Computed values

PBEsol gives Cs$_2$Na$_2$HgAs$_2$ (R-3m) a harmonic mean of the directional hole effective masses of 1.421 m0, an arithmetic mean of the Voigt and Reuss shear moduli of 4.42 GPa, a VRH-averaged elastic modulus E of 12.05 GPa, an elastic stiffness constant C$_{11}$ of 23.54 GPa and an elastic stiffness constant C$_{12}$ of 8.83 GPa.
TM predicts that KLiCdSe$_2$ (P3m1) (remark: doubtful: the cell isn't fully relaxed) has a harmonic mean of the directional hole effective masses of 0.539 m0.
LDA predicts that zinc indium selenide (P-42m) has a harmonic mean of the directional hole effective masses of 0.242 m0, an arithmetic mean of the Voigt and Reuss shear moduli of 21.92 GPa, a VRH-averaged elastic modulus E of 57.01 GPa, an elastic stiffness constant C$_{11}$ of 64.48 GPa and an elastic stiffness constant C$_{12}$ of 37.49 GPa.
r2SCAN gives Be$_4$Zn$_2$S$_3$Se$_3$ (P3m1) a harmonic mean of the directional hole effective masses of 0.488 m0.
PBEsol predicts that Mg$_2$Cd$_3$ZnSe$_6$ (C222) has a harmonic mean of the directional hole effective masses of 0.280 m0, an arithmetic mean of the Voigt and Reuss shear moduli of 16.71 GPa, a VRH-averaged elastic modulus E of 45.30 GPa, a Poisson's ratio (Hill) of 0.355 and a polycrystalline P-wave velocity of 3.919 km s⁻¹.
r2SCAN gives LiLa$_2$RuO$_6$ (C2/m) (remark: not the ground state) a harmonic mean of the directional hole effective masses of 2.129 m0 and a largest on-site spin moment of 1.750 μB. When LiLa2RuO6 (P21/c) is measured, the ordered moment is 2.2 μB (powder, for Ru, neutron diffraction).
PBEsol predicts that Cs2ZrBr5I (I4mm) has a harmonic mean of the directional hole effective masses of 0.829 m0, an arithmetic mean of the Voigt and Reuss shear moduli of 5.92 GPa, a VRH-averaged elastic modulus E of 15.00 GPa, an elastic stiffness constant C$_{11}$ of 19.38 GPa and an elastic stiffness constant C$_{12}$ of 4.91 GPa.
r2SCAN+D4 gives Mg3HgS2Se2 (Pmm2) (remark: doubtful) a harmonic mean of the directional hole effective masses of 0.796 m0.
MS0 predicts that K2OsO2Br2Cl2 (Fmmm) (remark: doubtful) has a harmonic mean of the directional hole effective masses of 2.157 m0.
r2SCAN+rVV10 predicts that Sn$_2$HfSiO$_8$ (Cmmm) has a harmonic mean of the directional hole effective masses of 1.817 m0.
HSE06 predicts that AlNbO4 (F-43m) (remark: doubtful) has a harmonic mean of the directional hole effective masses of 2.170 m0.
PBEsol gives Cu2Ga2STe3 (C2) a harmonic mean of the directional hole effective masses of 0.179 m0, an arithmetic mean of the Voigt and Reuss shear moduli of 28.72 GPa, a VRH-averaged elastic modulus E of 74.67 GPa, a Poisson's ratio (Hill) of 0.300 and a polycrystalline P-wave velocity of 4.163 km s⁻¹.
PBEsol predicts that Ru4As6BiP (Cm) (remark: doubtful) has a harmonic mean of the directional hole effective masses of 0.291 m0.
LDA predicts that NaIrSe$_2$ (R3m) has a harmonic mean of the directional hole effective masses of 0.952 m0.
r2SCAN predicts that Cs2KBr3 (P-3m1) (remark: doubtful) has a harmonic mean of the directional hole effective masses of 1.757 m0.
r2SCAN predicts that Rb$_3$ScAl$_2$Sb$_3$H$_3$ (R3) (remark: doubtful) has a harmonic mean of the directional hole effective masses of 1.112 m0.
PBEsol predicts that SrCa$_2$S$_3$ (P-3m1) has a harmonic mean of the directional hole effective masses of 0.481 m0, an arithmetic mean of the Voigt and Reuss shear moduli of 38.93 GPa, a VRH-averaged elastic modulus E of 95.62 GPa, an elastic stiffness constant C$_{11}$ of 107.0 GPa and an elastic stiffness constant C$_{12}$ of 30.32 GPa.
r2SCAN predicts that Sr$_3$CdC$_4$N$_8$ (R-3m) (remark: doubtful) has a harmonic mean of the directional hole effective masses of 1.126 m0.
r2SCAN gives CsAgO2 (Pmmm) (remark: doubtful) a harmonic mean of the directional hole effective masses of 1.949 m0.
r2SCAN gives CaYAgTe$_3$ (Cmcm) a harmonic mean of the directional hole effective masses of 0.412 m0.
rev-vdW-DF2 gives Rb$_5$CuSbAs (R3m) a harmonic mean of the directional hole effective masses of 1.159 m0, an arithmetic mean of the Voigt and Reuss shear moduli of 5.25 GPa, a VRH-averaged elastic modulus E of 14.18 GPa, an elastic stiffness constant C$_{11}$ of 28.88 GPa and an elastic stiffness constant C$_{12}$ of 13.80 GPa.
rVV10 gives HfRuBr6 (P-31m) (remark: doubtful) a harmonic mean of the directional hole effective masses of 6.277 m0.
r2SCAN predicts that CaBiAsO$_6$ (P312) has a harmonic mean of the directional hole effective masses of 3.920 m0, an ω$_{max}$(Γ) of the simulation cell of 663.4 1/cm and a formation energy referenced to the P-31m phases of CaBi$_2$O$_6$ and CaAs$_2$O$_6$ of 32.29 meV/atom.
rMGGAC gives BaSrCdSb2 (Cm) a harmonic mean of the directional hole effective masses of 0.347 m0.
r2SCAN gives Hg$_4$Zn$_4$Se$_5$S$_3$ (P1) a harmonic mean of the directional hole effective masses of 0.207 m0, an ω$_{max}$(Γ) of the simulation cell of 307.1 1/cm and a formation energy referenced to the Pna21 phases of HgZnS$_2$ and HgZnSe$_2$ of 1.752 meV/atom.
r2SCAN gives CdMg$_3$Se$_3$Te (R3m) (remark: doubtful) a harmonic mean of the directional hole effective masses of 0.479 m0.
PBEsol gives BaRa$_2$PbF$_8$ (P4/mmm) a harmonic mean of the directional hole effective masses of 3.781 m0, an arithmetic mean of the Voigt and Reuss shear moduli of 23.34 GPa, a VRH-averaged elastic modulus E of 62.19 GPa, an ω$_{max}$(Γ) of the simulation cell of 315.7 1/cm, a formation energy referenced to the Pm-3m phases of BaRa$_3$F$_8$ and BaPb$_3$F$_8$ of 8.316 meV/atom and a Poisson's ratio (Hill) of 0.333.
PBEsol gives RbLiCdS$_2$ (P3m1) a harmonic mean of the directional hole effective masses of 0.646 m0, an arithmetic mean of the Voigt and Reuss shear moduli of 20.20 GPa, a VRH-averaged elastic modulus E of 51.05 GPa, an elastic stiffness constant C$_{11}$ of 63.86 GPa and an elastic stiffness constant C$_{12}$ of 24.38 GPa.
vdW-DF2 gives RbLi5O6 (Imm2) a harmonic mean of the directional hole effective masses of 3.218 m0.
LDA+SOC gives CsAgI$_2$ (P4/nmm) a harmonic mean of the directional hole effective masses of 0.645 m0.
rVV10 gives In3GaS4 (R3m) a harmonic mean of the directional hole effective masses of 0.160 m0, an arithmetic mean of the Voigt and Reuss shear moduli of 16.74 GPa, a VRH-averaged elastic modulus E of 42.72 GPa, an elastic stiffness constant C$_{11}$ of 77.38 GPa and an elastic stiffness constant C$_{12}$ of 25.32 GPa.
BLYP gives GaB$_2$NP$_2$ (P3m1) a harmonic mean of the directional hole effective masses of 0.380 m0.